First-principles data

In2Ga3As3S3 (space group Pmm2), gap: own, wavelength: 589, thickness: 500 by r²SCAN+rVV10 with independent particles and r²SCAN+rVV10's gap, at long wavelengths -> independent-particle refractive index in the long-wavelength limit 2.91, long-wavelength birefringence in the independent-particle approximation 0.022
calcite-type BO3Sc by r2SCAN -> max. principal κL (300 K, BTE, r2SCAN) 18.33 W m-1 K-1
kesterite-type Cu2GeS4Zn by r²SCANh, of the electrons alone, at long wavelengths -> linear birefringence 0.009, optical index n 2.655 [measured: refractive index = 2.65 (at 886 nm, variable-angle spectroscopic ellipsometry)]
AuHf (space group P4/nmm, No. 129) by PBEsol -> shear modulus G 69 GPa, Young modulus 180 GPa